DFT results

When Na2ZrSnSe4 [P2/m] is calculated with r²SCAN+rVV10, the L* value is 61, the CIELAB a* is 14, the CIELAB b* (+ yellow, − blue) is 3 and the chroma (C*ab) is 15.
When Al₃Te₃I [No. 62] is calculated with r²SCAN+rVV10, the ⟨q_Bader⟩(Te) is -1.32 e and the ⟨q_Bader⟩(I) is -0.73 e.
When Nb4Cr2Ga3C3 [C2/c] is calculated with r2SCAN, the average Bader volume of Nb is 13.4 Å3, the average Bader volume of Cr is 10.4 Å3, the average Bader volume of Ga is 18.6 Å3 and the average Bader volume of C is 11.0 Å3.
We ran HSE06 on CaGa₂I₆ [No. 146] and found that its computed band gap is 3.32 eV.
We ran r2SCAN on Nb₂W₂Mo₃ [No. 12] and found that its EFG tensor eigenvalue Vzz for Nb is 2.23 ×10²¹ V/m², its Nb-site field-gradient asymmetry parameter is 0.53, its magnitude of CQ(Nb) is 17.3 MHz, its highest ν_NQR(Nb) is 2.81 MHz, its EFG tensor eigenvalue Vzz for W is -2.61 ×10²¹ V/m² and its W-site field-gradient asymmetry parameter is 0.28.
We ran r2SCAN on MgCuSi [No. 129] and found that its ratio of absorption cross-section to particle volume for a small sphere suspended in water at wavelengths of 400 to 700 nm is 16 μm²/μm³ and its ratio of absorption cross-section to particle volume for a small sphere suspended in water at wavelengths of 700 to 1350 nm is 6.5 μm²/μm³.
We ran r2SCAN on ScMgGaAl [No. 47] and found that its EFG tensor eigenvalue Vzz for Sc is -0.63 ×10²¹ V/m², its Sc-site field-gradient asymmetry parameter is 0.49, its magnitude of CQ(Sc) is 3.36 MHz, its highest ν_NQR(Sc) is 0.702 MHz, its EFG tensor eigenvalue Vzz for Mg is -0.53 ×10²¹ V/m² and its Mg-site field-gradient asymmetry parameter is 0.97.
When BiSbS₃ [No. 62] is calculated with r²SCAN+rVV10, the stiffness coefficient c11 is 39.6 GPa, the stiffness coefficient c12 is 21.0 GPa, the stiffness coefficient c13 is 16.8 GPa, the stiffness coefficient c22 is 94.0 GPa, the stiffness coefficient c23 is 28.4 GPa and the stiffness coefficient c33 is 69.8 GPa.
When HfTi₅N₆ [No. 12] is calculated with r2SCAN, the L* value is 89, the CIELAB a* is -7, the CIELAB b* (+ yellow, − blue) is 50 and the chroma (C*ab) is 50.
When Fe2ZrAl [Fm-3m] is calculated with r2SCAN, the imaginary part of the interband dielectric function at 0.5 eV is 65, the imaginary part of the interband dielectric function at 0.75 eV is 42, the imaginary part of the interband dielectric function at 1 eV is 38, the imaginary part of the interband dielectric function at 1.25 eV is 33, the imaginary part of the interband dielectric function at 1.5 eV is 21 and the imaginary part of the interband dielectric function at 2 eV is 15.
When Al2O3 [Pbca] is calculated with r2SCAN, the atomic volume is 8.4 Å³/atom. In experiments on Al2O3 (R-3c), the volume is 8.47 Å³/atom (diffraction).
We ran r2SCAN on SrSiP₂ [No. 122] and found that its mn* parallel to the (001) plane is 0.56 m_e and its me* along c is 0.70 m_e.
When Ag₅Br₄F₂ [No. 12] is calculated with r²SCAN+rVV10, the EFG tensor eigenvalue Vzz for F is -8.82 ×10²¹ V/m² and the F-site field-gradient asymmetry parameter is 0.52.
We ran r²SCAN+rVV10 on Cs₃OAt [No. 194] and found that its compression modulus is 12 GPa.
We ran r2SCAN on In₃Sn [No. 71] and found that its imaginary part of the interband dielectric function at 0.5 eV is 161, its imaginary part of the interband dielectric function at 0.75 eV is 114, its imaginary part of the interband dielectric function at 1 eV is 58, its imaginary part of the interband dielectric function at 1.25 eV is 35, its imaginary part of the interband dielectric function at 1.5 eV is 22 and its imaginary part of the interband dielectric function at 2 eV is 16.
When TaPtZn [P-62m] is calculated with r2SCAN, the ratio of absorption cross-section to particle volume for a small sphere suspended in water at wavelengths of 400 to 700 nm is 11 μm²/μm³ and the ratio of absorption cross-section to particle volume for a small sphere suspended in water at wavelengths of 700 to 1350 nm is 3.7 μm²/μm³.
When CrMn2As4 [C2/m] is calculated with r2SCAN, the magnetic moment is 1.21 Bohr magnetons per atom.
We ran r²SCAN+U on MnAl₂AsO₈ [No. 65] and found that its 3d-projected local density of states at the Fermi level per eV per manganese atom is 0.12, its 3p-projected local density of states at the Fermi level per eV per aluminum atom is 0.005, its 4s-projected local density of states at the Fermi level per eV per arsenic atom is 0.001, its 4p-projected local density of states at the Fermi level per eV per arsenic atom is 0.005 and its 2p-projected local density of states at the Fermi level per eV per oxygen atom is 0.36.
We ran r²SCAN with spin–orbit coupling on Y₂I₃ [No. 12] and found that its hole-band spin splitting is 0.00 meV, its valence-band spin-splitting coefficient α is 0.00 eV Å, its CB spin splitting is 0.00 meV and its linear spin-splitting coefficient of the conduction band is 0.00 eV Å.
When K₃Cd₂PdF₉ [No. 164] is calculated with r2SCAN, the E_form is -2.48 eV/atom.
When KAgPuS₃ [No. 63] is calculated with r²SCAN+rVV10, the electron effective mass along a is 3.5 m_e and the me* along c is 7.3 m_e.
We ran r²SCAN+rVV10 on Tl₄PoSe₅ [No. 87] and found that its EFG tensor eigenvalue Vzz for Tl is 7.29 ×10²¹ V/m², its Tl-site field-gradient asymmetry parameter is 0.97, its EFG tensor eigenvalue Vzz for Po is -42.1 ×10²¹ V/m² and its Po-site field-gradient asymmetry parameter is 0.00.
We ran r2SCAN on LiSr3IrO6 [C2/c] and found that its effective hole mass parallel to b is 7.0 m_e, its hole effective mass at 23 degrees from the direction perpendicular to the ab plane is 14 m_e and its effective mass of holes at an angle of 12° to [101̄] is 40 m_e.
We ran r²SCAN+rVV10 on C₂₆H₃₂N₂O₂ [No. 1] and found that its N 2p PDOS per atom integrated over occupied states is 3.6 and its centre of gravity of the occupied N 2p states with respect to the top of the valence band is -3.80 eV.